Within HSE06, the (100) surface of CaIrSn3 (I4mm) (4.7 Å film) is found to have a calculated Eg of 0.00 eV. The (001) surface of orthorhombic Ba1 Se3 (Cmcm) (slab thickness = 14.6 Å) was studied in r²SCAN, where its calculated Eg equals 0.72 eV. In experiments on bulk Ba1 Se3 (P-421m), the band gap is 1.6 eV (powder, optical absorption edge). The (010) surface of monoclinic Co1 Ge4 Ni1 Ru2 (Cm) (slab thickness = 7.5 Å) was studied in HSE06, where its calculated Eg equals 0.00 eV. monoclinic ordered SnCd0.5Hg0.5Se2 (Pm) was studied in HSE06+D3, where its calculated Eg equals 0.91 eV. Within GGA-PBEsol, a slab cut parallel to the (001) plane of Ir1 Rh2 (~11 Å thick, outermost Ir replaced by Pt) is found to have a calculated Eg of 0.00 eV. Mo was studied in MN15-L, where its calculated Eg equals 0.00 eV. Experiment gives it a band gap of 0 eV (a metal, no gap). The (010) surface of orthorhombic P3 Tc1 (Pnma) (slab thickness = 7.7 Å) was studied in HISS, where its calculated Eg equals 0.00 eV. Within OFR2, monoclinic Se6 Sn1 Ta1 Zr1 (Cm) is found to have a calculated Eg of 0.00 eV. tetragonal Cr1 N2 Nb2 Ru1 (P4mm) was studied in r²SCAN, where its calculated Eg equals 0.00 eV. Within r2SCAN+SOC, monoclinic C1 Mo5 N5 Nb1 (Pm) is found to have a calculated Eg of 0.00 eV. A (100) film of ScZr2Co (about 9 Å thick (on the ordered crystal's own axes), with Ir for the outermost Co) was studied in LDA, where its calculated Eg equals 0.00 eV. Within PBEsol+DMFT, tetragonal Sb1 V1 Zr1 (I4/mmm) is found to have a calculated Eg of 0.00 eV. Within HSEsol, the (100) surface of Nb3WMo2 (Cmmm) (9.0 Å film) is found to have a calculated Eg of 0.00 eV. The (11-20) surface of rhombohedral ordered MgSe0.25Te0.75 (R3m) (slab thickness = 6.7 Å) was studied in HSEsol, where its calculated Eg equals 3.10 eV. Within optB88-vdW, the (10-10) surface of Pd6Ge2Sb (P-62m) (12.3 Å film) is found to have a calculated Eg of 0.00 eV. Ru4FeIr4 (I4/mmm) was studied in r²SCAN, where its calculated Eg equals 0.00 eV. tetragonal Ba1 Bi1 Ca1 (P4/nmm) was studied in HSE06, where its calculated Eg equals 0.00 eV. Ta2Nb2Ru (I4/mmm) was studied in LDA, where its calculated Eg equals 0.00 eV. The (10-10) surface of hexagonal Ge3 La2 Zn6 (P-62m) (slab thickness = 6.6 Å) was studied in HSE06, where its calculated Eg equals 0.00 eV. Within HSE06, the (110) surface of monoclinic Ag2 Rh1 Sr4 (C2/m) (slab thickness = 13.2 Å) is found to have a calculated Eg of 0.00 eV. Within MS0, the (010) surface of monoclinic Cu2 Hg1 S3 Se1 Si1 (Cm) (slab thickness = 11.6 Å) is found to have a calculated Eg of 0.95 eV. The (110) surface of tetragonal Co2 Mg1 Zr3 (P4/mmm) (slab thickness = 6.5 Å) was studied in HSE06, where its calculated Eg equals 0.00 eV. Within r2SCAN+rVV10, the (100) surface of orthorhombic Mn2 N1 P1 Y1 (Cmcm) (slab thickness = 7.1 Å) is found to have a calculated Eg of 0.00 eV. Li8O2BrCl3 (Amm2) was studied in LDA, where its calculated Eg equals 5.16 eV.